Simulation summary

Formula; Space group; lab value; Theory; Incompressibility [GPa]
Sn3GeO8; R-3, no. 148; -; GGA-PBEsol; 220
SiGe; R-3m, no. 166; -; MACE-MPA-0 (machine-learned potential); 78
Sc2BiAlO6; R3, no. 146; -; MACE-MPA-0+D3(BJ) (machine-learned potential); 152
Au2CuInSb; P3m1, no. 156; -; PET-OMAD-S (machine-learned potential); 92
α-Ti; P6_3/mmc, no. 194; bulk modulus 101.3 GPa (298 K, ultrasonic sound velocities); MEAM (force field); 111
Cd5Zn3S7Se; R3m; -; Stillinger-Weber (force field); 72
Janus SnSSe; P3m1, no. 156; -; PBE+D3(BJ); 35
CoCu; Cmmm, no. 65; -; EAM (force field); 140